{"formula": "beta-Ga2Se3", "case": "neutral missing Ga atom (site 2 of 2), 30 atoms per supercell", "xc": "DFT-PBEsol", "total magnetic moment per cell [μ_B]": 0.972, "maximum local spin moment [μ_B]": 0.140}
{"formula": "Cr2W2P3N", "sg": "P3m1", "xc": "PET-OMat-S (machine-learned potential)", "E_form [eV atom⁻¹]": -0.30}
{"formula": "Ni2Pd3Co", "sg": "C2/m", "xc": "PET-OMat-S (machine-learned potential)", "remark": "without LO-TO splitting", "highest-frequency Γ mode without LO–TO splitting [cm^-1]": 249}
{"formula": "Si2CGe", "sg": "P3m1", "case": "Ga dopant on a Si site (4-fold site), 1/18 substitution", "xc": "DFT-PBEsol", "ΔE_sub [eV]": -0.04}
{"formula": "Sn2Cu5Ag", "sg": "Pmm2", "case": "In dopant on an Ag site, 1/4 substitution", "xc": "DFT-r2SCAN", "remark": "doubtful", "ΔE_sub [eV]": 0.34}
{"formula": "(101)-oriented PtRh surface", "sg": "P4/mmm", "case": "11.3-Å-thick slab", "xc": "r²SCAN+SOC", "E_vac − EF [eV]": 5.40}
{"formula": "(110)-oriented ZnBiHf surface", "sg": "P4/mmm", "case": "4.6-Å-thick slab", "xc": "DFT-r2SCAN", "remark": "doubtful: the cells may differ in a second way, such as a distortion that only some of them made, so their differences needn't come from the stated change", "DOS near EF (about ±0.2 eV) [states/eV per atom]": 0.277}
{"formula": "thortveitite-type Mn2P2O7", "xc": "DFT-PBEsol", "remark": "not the ground state", "density [g/cm^3]": 3.768, "average nearest-neighbor distance [Å]": 1.642, "lattice parameter along the a axis [Å]": 6.618, "b [Å]": 8.536, "c-axis length [Å]": 4.544, "∠(a, c) of the conventional cell [deg]": 102.9, "measured": "density 3.71 g/cm³, a = 6.62, b = 8.578, c = 4.538 Å (powder, 296 K, X-ray diffraction, on the paper's own axes)"}